Calculated properties

[DFT-LDA] Cr2Fe2Ni (Fmm2): calculated band gap = 0.00 eV
[PET-OMat-S (machine-learned potential)] Al3PAs2 (P3m1, trigonal) (remark: without LO-TO splitting): maximum zone-center phonon frequency (no LO-TO splitting) = 441 cm^-1
[DFT-LDA] CrTaTe4 (P2/m, monoclinic), without spin polarization (remark: doubtful: it includes the strain energy of another functional's geometry): ΔE vs. ferromagnetic start = -241.1 meV per Cr atom
[GGA-PBEsol] Fe3RhN (Pm-3m) (remark: doubtful): bulk modulus B = 202 GPa
[PET-MAD-S 1.6 (machine-learned potential)] NaBiSeTe (R3m, rhombohedral): heat of formation = -0.75 eV per atom
[GGA-PBE] CaRu2ZrO6 (R32, rhombohedral): calculated density = 6.298 g/cm³, average distance from each atom to its closest neighbor = 2.049 Å, unit-cell edge length a = 5.656 Å, c = 12.26 Å, average distance from the Zr site to its 3 nearest neighbors = 2.062 Å
[GGA-PBEsol] GeTe (F-43m): heat of formation = 0.25 eV per atom; vs experimental value: GeTe (R3m): formation enthalpy = -33.5 kJ/mol
[GGA-PBEsol] PtNiCu3 (P3m1, trigonal): heat of formation = 0.18 eV per atom
[rigid-ion Morse (force field)] Zn4GeSiO8 (I-4, tetragonal), +3% [100] uniaxial strain: strain energy per atom = 2.142 meV/atom, longitudinal stress in uniaxial tension (+) or compression (−) = 2.018 GPa
[PBE+D3(BJ)] ordered AlP0.5Sb0.5 (P3m1, trigonal): volume = 24.3 A^3/atom
[DFT-LDA] Bi2Te (P-3m1, trigonal), under biaxial strain of +1.5% in the (0001) plane (remark: doubtful): average DOS within approximately ±0.4 eV of the Fermi level = 0.541 states/eV per atom
[PET-MAD-S 1.6 (machine-learned potential)] ZrSi5N8 (Pm, monoclinic): lowest optical phonon frequency at Γ (imaginary shown as negative) = 78.54 cm^-1
[GGA-PBEsol] HfSnO4 (Cmmm, orthorhombic), (010) biaxial strain, ε∥ = +1.6%, ε⊥ = 0: strain energy per atom = 10.42 meV/atom, average in-plane stress (tensile positive) = 8.559 GPa
[DFT-LDA] P3Se2S (P-3m1, trigonal): volume = 17.8 A^3/atom
[GGA-PBEsol] yavapaiite-type BaMoP2O8, under biaxial strain of -1% in the (001) plane (remark: doubtful): average DOS within approximately ±0.4 eV of the Fermi level = 0.248 states/eV per atom, near-EF spin polarization = 99.33 %
[HSE06@PBE] ordered Ga0.75Al0.25P (Cm, monoclinic), (010) biaxial strain, ε∥ = +2%, ε⊥ = 0: calculated direct gap Eg,dir = 2.364 eV
[GW (G0W0 from PBEsol)] SnO2 (P3221): calculated direct gap Eg,dir = 3.393 eV; vs experimental value: SnO2 (P42/mnm): band gap = 3.6 eV (n-type)
[GGA-PBE] MgMnTe2 (P-4m2, tetragonal): largest local spin magnetic moment μ_spin = 4.167 μB
[SevenNet-l3i5 (machine-learned potential)] TaNbNi6 (Pmm2): heat of formation = -0.35 eV per atom
[DFT-LDA] IrNiSi (F-43m, cubic): average DOS within approximately ±0.2 eV of the Fermi level = 0.775 states/eV per atom, mean magnitude of the group velocity on the Fermi surface = 3.763 10⁵ m/s
[rigid-ion Morse (force field)] ordered Mg0.5Zn0.5O (R-3m, rhombohedral): energy relative to the C2/m ordering = -0.097 meV/atom
[LDA (VWN)] romarchite (stannous oxide), under biaxial strain of +1.6% in the (001) plane: calculated direct gap Eg,dir = 1.863 eV; vs experimental value: unstrained SnO (P4/nmm): smallest direct gap = 2.5 eV
[GGA-PBEsol] beta-trisilicon tetranitride, P63/m before relaxation: volume = 10.5 A^3/atom; vs experimental value: volume = 10.40 Å³/atom (295 K, diffraction)
[HSE03] Zn4S2SeTe (P1, triclinic), P1 chemical order, 50% hetero-pairs (remark: doubtful: it includes the strain energy of another functional's geometry): energy relative to the Cm ordering = 6.550 meV/atom
[PBE+U] BiFe2CoO6 (P21/c, monoclinic): unit-cell edge length a = 5.217 Å, lattice parameter b = 5.327 Å, c = 9.838 Å, conventional unit cell angle β = 117.2 deg
[MACE-MPA-0 (machine-learned potential)] SrPbSn2O6 (I-42m): heat of formation = -1.96 eV per atom
[HSE06@PBE] α-germanium(IV) nitride, +3.6% [0001] uniaxial strain: calculated direct gap Eg,dir = 3.691 eV
[PET-MAD-S 1.6 (machine-learned potential)] ordered Hf0.4Ti0.6C (R-3m, rhombohedral): lowest optical phonon frequency at Γ (imaginary shown as negative) = 100.5 cm^-1
[GGA-PBEsol] SnZnPF (P4/mmm): bulk modulus B = 70 GPa
[GGA-PBEsol] caesium bismuthide (Cs3Bi) (Fm-3m, cubic): GH = 5.01 GPa, modulus of elasticity (Hill average) = 12.94 GPa, elastic stiffness constant C11 = 12.51 GPa, elastic stiffness constant C12 = 9.26 GPa, elastic stiffness constant C44 = 10.15 GPa
[GGA-PBE] CsCu2I3 (Cmcm, orthorhombic), under biaxial strain of +2.25% in the (010) plane: hole effective mass mh* harmonically averaged over directions = 1.459 m_0
[GGA-PBEsol] SiTi (Fm-3m, cubic) (remark: without LO-TO splitting): maximum zone-center phonon frequency (no LO-TO splitting) = 412 cm^-1